First-principles data

With non-SCC DFTB+LJ (tight binding), we obtain for Mo1 S2 in R-3m an electronic DOS in a window of about ±0.2 eV centered on the Fermi energy of 0.407 states/eV per atom and a mean carrier speed at the Fermi energy of 4.688 10⁵ m/s. With r2SCAN+rVV10, we obtain for Hf1 Te2 in P-3m1 (at 2 GPa) an electronic DOS in a window of about ±0.2 eV centered on the Fermi energy of 0.198 states/eV per atom and a mean carrier speed at the Fermi energy of 4.282 10⁵ m/s. Calculations on Ag2O in P-3m1 (on the lattice of Ti2O) with RPBE yield an electronic DOS in a window of about ±0.2 eV centered on the Fermi energy of 0.595 states/eV per atom and a mean carrier speed at the Fermi energy of 4.086 10⁵ m/s. With DFT-PBE, we obtain for Hg1 Pb2 Se3 in Immm (remark: doubtful) an electronic DOS in a window of about ±0.2 eV centered on the Fermi energy of 0.093 states/eV per atom. With GFN1-xTB (tight binding), we obtain for C1 Si1 in P-6m2 an electronic DOS in a window of about ±0.2 eV centered on the Fermi energy of 0.405 states/eV per atom, a mean carrier speed at the Fermi energy of 5.685 10⁵ m/s and a total energy with respect to the P63mc structure of 1350 meV/atom. Calculations on rhombohedral Sb (-2% uniaxial strain parallel to [11-20]) with DFT-PBE (remark: doubtful: the average over energy may be far from the value at the Fermi level itself, and can even change the other way) yield an electronic DOS in a window of about ±0.2 eV centered on the Fermi energy of 0.077 states/eV per atom. With DFT-PBEsol, we obtain for Cd1 O2 Se1 Zr1 in P4/mmm an electronic DOS in a window of about ±0.2 eV centered on the Fermi energy of 0.228 states/eV per atom. Calculations on Pt1 Se2 Te4 Ti2 in P3m1 (ε = -4.5% along [11-20], all other strain components zero) with optB88-vdW (remark: doubtful: the k-mesh, or the interpolation on it, may be too coarse) yield an electronic DOS in a window of about ±0.2 eV centered on the Fermi energy of 0.471 states/eV per atom. Calculations on As1 Cl1 Ta1 in R3m with rev-vdW-DF2 yield an electronic DOS in a window of about ±0.2 eV centered on the Fermi energy of 0.557 states/eV per atom and a mean carrier speed at the Fermi energy of 3.540 10⁵ m/s. With DFT-PBEsol, we obtain for Pt an electronic DOS in a window of about ±0.2 eV centered on the Fermi energy of 1.787 states/eV per atom, a mean carrier speed at the Fermi energy of 4.305 10⁵ m/s, a VRH shear modulus G of 67.86 GPa, an aggregate Young's modulus Y (VRH) of 188.8 GPa, a C11 of 359.9 GPa and a C12 of 254.8 GPa. Experiment gives it a shear modulus of 60.8 GPa (fcc (A1)), a Young's modulus of 168 GPa (fcc), a C11 of 347 GPa (cubic, single crystal, 298 K) and a C12 of 250.7 GPa (fcc, 298 K). With LAK, we obtain for Ga2 N1 P1 in P3m1 an electronic DOS in a window of about ±0.2 eV centered on the Fermi energy of 0.046 states/eV per atom. Calculations on Ga1 P3 Sb2 in P-6m2 with WC yield an electronic DOS in a window of about ±0.2 eV centered on the Fermi energy of 0.346 states/eV per atom. Calculations on WC-type NbN (-3.6% biaxial strain parallel to (10-10)) with DFT (LDA) yield an electronic DOS in a window of about ±0.2 eV centered on the Fermi energy of 0.132 states/eV per atom, an E_strain of 72.34 meV/atom and an average in-plane stress (tensile positive) of -31.92 GPa. Calculations on Al5 Ni2 in R-3m (+1.6% biaxial strain parallel to (0001)) with DFT (LDA) yield an electronic DOS in a window of about ±0.2 eV centered on the Fermi energy of 0.399 states/eV per atom, an E_strain of 4.721 meV/atom and an average in-plane stress (tensile positive) of 3.390 GPa. With PBE+D3(BJ), we obtain for Ag1 Bi2 In2 in I4mm an electronic DOS in a window of about ±0.2 eV centered on the Fermi energy of 0.527 states/eV per atom. With revPBE, we obtain for Nb1 S1 Te2 Y2 in P-3m1 (constrained to the Y2SbTe2S lattice) an electronic DOS in a window of about ±0.2 eV centered on the Fermi energy of 0.924 states/eV per atom. Calculations on ordered Hf0.5Ti0.5Si in P2_1/m (ε = +2% along [010], all other strain components zero) with BLYP yield an electronic DOS in a window of about ±0.2 eV centered on the Fermi energy of 0.263 states/eV per atom. Calculations on TaNbP2 in P-6m2 (+2.25% biaxial strain in the (0001) plane) with TPSS (remark: doubtful) yield an electronic DOS in a window of about ±0.2 eV centered on the Fermi energy of 0.189 states/eV per atom. Calculations on Ba1 Cd1 H2 Sn1 in P3m1 with DFT-PBEsol yield an electronic DOS in a window of about ±0.2 eV centered on the Fermi energy of 0.036 states/eV per atom. Calculations on Co3 Fe3 Mn2 in Pmmm (constrained to the Fe3Co3Pt2 lattice) with DFT-PBEsol yield an electronic DOS in a window of about ±0.2 eV centered on the Fermi energy of 1.603 states/eV per atom, a spin polarization near the Fermi level of -10.87 % and a maximum site-projected spin moment of 2.723 μB. With DFT-PBE, we obtain for Ge2 Pd1 Pt3 Si2 in Pm (+1.2% biaxial strain parallel to (001)) an electronic DOS in a window of about ±0.2 eV centered on the Fermi energy of 0.257 states/eV per atom, an E_strain of 2.844 meV/atom and an average in-plane stress (tensile positive) of 2.380 GPa. Calculations on La2NiZnSb4 in P-4m2 (-1.6% biaxial strain in the (110) plane) with DFT-PBE yield an electronic DOS in a window of about ±0.2 eV centered on the Fermi energy of 0.353 states/eV per atom, an E_strain of 4.528 meV/atom and an average in-plane stress (tensile positive) of -1.887 GPa. Calculations on Co3 Cu3 Fe1 Nb1 in P-4m2 with DFT (LDA) yield an electronic DOS in a window of about ±0.2 eV centered on the Fermi energy of 0.588 states/eV per atom, a spin polarization near the Fermi level of -65.13 % and a maximum site-projected spin moment of 2.759 μB. With RPBE, we obtain for FeB in Pnma (+2.4% uniaxial strain along [010]) an electronic DOS in a window of about ±0.2 eV centered on the Fermi energy of 0.785 states/eV per atom, a spin polarization near the Fermi level of -77.43 % and a maximum site-projected spin moment of 1.166 μB. Measurements on unstrained FeB (Pnma) find an ordered moment of 1.1 μB (for Fe, 4 K, magnetisation).